{"formula": "RaAg2SnS4", "sg": "I222", "xc": "r²SCAN", "density [g/cm³]": 5.41, "energy above competing phases [meV/atom]": -48, "cohesive energy [eV/atom]": 3.68}
{"formula": "CdBa2TeO6(101) surface", "sg": "I4/m, No. 87", "case": "against: water", "xc": "band alignment (HSE06, as a correction to r²SCAN+rVV10)", "limiting margin for splitting neutral water by HSE06 at the most stable face [eV]": 0.15}
{"formula": "Cr3Si-type OsMo3", "xc": "r²SCAN", "formation energy [eV per atom]": 0.00}
{"formula": "V2PaGe2C", "sg": "P4/mmm, No. 123", "xc": "r²SCAN", "remark": "the magnetic order is undecided", "net magnetic moment [μB per atom]": 0.05}
{"formula": "Sc37Si30S7", "sg": "Cmmm", "xc": "r²SCAN", "volume [Å³ per atom]": 18.1}
{"formula": "PbSrSeS", "sg": "P4/mmm, No. 123", "xc": "a fit to the RPA's screening (on r²SCAN's bands)", "inverse range of the screening [Å⁻¹]": 1.18}
{"formula": "Sn2Cu2Ir3Hf3Sc2Sb3(01-15) surface", "sg": "R3m, No. 160", "xc": "r²SCAN", "remark": "may be polar", "surface energy [J/m²]": 1.71}
{"formula": "sodium tin nitride (NaSnN)", "sg": "P63mc, No. 186", "xc": "r²SCAN+rVV10", "shear modulus [GPa]": 26, "Young's modulus [GPa]": 69}
{"formula": "barium germanide (BaGe3)", "sg": "P63/mmc, No. 194", "xc": "r²SCAN+rVV10", "formation energy [eV per atom]": -0.42}
{"formula": "ScHf7Pt8Ge8", "sg": "F-43m", "case": "neutral Hf vacancy, Hf-rich", "xc": "r²SCAN", "formation energy [eV]": 4.71}
{"formula": "gallium fluoride (GaF3)", "sg": "R-3c, No. 167", "measured": "density 4.47 g/cm³ (rhombohedral), cohesive energy 4.35 eV per atom (heats of formation)", "xc": "r²SCAN+rVV10", "density [g/cm³]": 4.73, "energy above competing phases [meV/atom]": -1034, "cohesive energy [eV/atom]": 4.37}
{"formula": "Mg3Os2O8", "sg": "C2/m", "xc": "r²SCAN", "net magnetic moment [μB per atom]": 0.00}
{"formula": "HgBe7Te8", "sg": "P-42m", "xc": "r²SCAN", "energy above competing phases [meV/atom]": 30}
{"formula": "Th2Al8La5SrO24", "sg": "P-4m2, No. 115", "xc": "r²SCAN", "formation energy [eV per atom]": -3.56}
{"formula": "strontium magnesium hafnium oxide (Sr2MgHfO5)", "sg": "Ima2, No. 46", "xc": "HSEsol", "formation energy [eV per atom]": -3.19}
{"formula": "niobium oxide (Nb24O25)", "sg": "P4/mmm, No. 123", "xc": "r²SCAN", "largest atomic moment [μB]": 0.80, "magnetisation [T]": 0.00, "size of the spin polarisation at Fermi level [%]": 0.00, "lead of parallel spins over the best other order [meV per magnetic atom]": -22}
{"formula": "hafnium vanadium carbide (HfV2C2)", "sg": "R-3m, No. 166", "xc": "r²SCAN", "bulk modulus [GPa]": 224}
{"formula": "HgZn4Te5", "sg": "R3m", "xc": "r²SCAN+rVV10", "density [g/cm³]": 6.21, "energy above competing phases [meV/atom]": 13, "cohesive energy [eV/atom]": 2.43}
{"formula": "MgPm30N30S", "sg": "R-3, No. 148", "xc": "r²SCAN", "density [g/cm³]": 7.75, "energy above competing phases [meV/atom]": 33}
{"formula": "PdCd7Ag16Si8Se24S8", "sg": "P1, No. 1", "xc": "HSEsol", "formation energy [eV per atom]": -0.45}
{"formula": "Nb2ReAu", "sg": "P4/nmm", "xc": "r²SCAN", "volume [Å³ per atom]": 16.9}
{"formula": "Al4SbAs3", "sg": "P-43m", "xc": "r²SCANh", "theoretical least direct gap [eV]": 1.53, "density [g/cm³]": 3.88, "energy above competing phases [meV/atom]": 33}
{"formula": "Hf2Bi", "sg": "I4/mmm", "xc": "r²SCAN+rVV10", "net magnetic moment [μB per atom]": 0.00}
{"formula": "Sn3O2Br2", "sg": "C2/m, No. 12", "xc": "HSE06", "theoretical least direct gap [eV]": 2.43, "theoretical band gap with spin-orbit coupling [eV]": 2.16}
{"formula": "Nb2RePtB5", "sg": "P-3m1", "case": "(10-17) surface", "xc": "r²SCAN", "work function [eV]": 4.63}
{"formula": "Ta15CuSi6N24", "sg": "P-62m, No. 189", "xc": "r²SCAN", "net magnetic moment [μB per atom]": 0.00}
{"formula": "Zn2(N3)N", "sg": "Pna21", "xc": "r²SCAN", "net magnetic moment [μB per atom]": 0.00}
{"formula": "MgB2F8", "sg": "C2/m, No. 12", "xc": "r²SCAN+rVV10", "density [g/cm³]": 2.71, "energy above competing phases [meV/atom]": -45, "cohesive energy [eV/atom]": 5.27}
{"formula": "ordered Ni4Zn3Sn0.5Ge0.5", "sg": "C2/m, No. 12", "xc": "r²SCAN", "shear modulus [GPa]": 45, "Young's modulus [GPa]": 123}
{"formula": "GSO (Gd2SiO5)", "measured": "band gap 5.95 eV", "xc": "HSE06", "theoretical band gap [eV]": 6.52}
{"formula": "Cs2TeF6", "sg": "Fm-3m, No. 225", "xc": "r²SCAN", "theoretical least direct gap [eV]": 4.68}
{"formula": "iron titanium silicide (Fe2TiSi)", "sg": "F-43m, No. 216", "xc": "r²SCAN", "density [g/cm³]": 6.14, "energy above competing phases [meV/atom]": 239, "cohesive energy [eV/atom]": 4.96, "states at Fermi level [per eV per atom]": 0.78}